| crystal | space group | system | functional | remark | result | expt. |
|---|---|---|---|---|---|---|
| fluorite-type SrCl₂ | Fm3̄m, #225 | - | PBEsol | - | density 3.181 g/cm³; mean distance to the nearest neighbour 2.995 Å; lattice constant a 6.917 Å; mean distance from the Cl site to its 4 nearest neighbours 2.995 Å | density 3.052 g/cm³ (fluorite, 300 K, X-ray), a = 6.977 Å (fluorite type) |
| AgCrS₂ | R3m, #160 | - | PBEsol+U | - | calculated band gap 0.88 eV | - |
| delta-MoN | P6₃mc, #186 | - | PET-OMat-S (machine-learned potential) | - | volume 10.1 Å³ per atom | volume 10.01 Å³/atom (diffraction) |
| Cs2HgSe | Pm-3m | - | PBEsol | doubtful: the gap is so narrow that the bands may be inverted | electron effective mass 0.43 electron masses | - |
| Ca₂OBr₂ | Cmmm, #65 | - | PBE | - | volume 24.1 Å³ per atom | - |
| ordered Mg₀.₅Zn₀.₅O | P4̄m2, #115 | +2.4% biaxial strain in the (100) plane | PET-MAD-S 1.6+D3(BJ) (machine-learned potential) | - | lowest optical phonon at the zone centre (negative if imaginary) 182.9 cm⁻¹ | - |
| Ru₅GeSi₂ | P2/m, #10 | -3% biaxial strain in the (100) plane, other dimensions held | PBE | doubtful: the average over energy may be far from the value at the Fermi level itself, and can even change the other way | density of states within about 0.4 eV of the Fermi level 0.700 states/eV per atom | - |
| monoclinic HfO2 | P21/c | -1% uniaxial strain along [001] | PBEsol | - | calculated band gap 4.00 eV | unstrained HfO2 (monoclinic, P21/c): band gap 5.54 eV (single crystal, optical measurement quoted from earlier work) |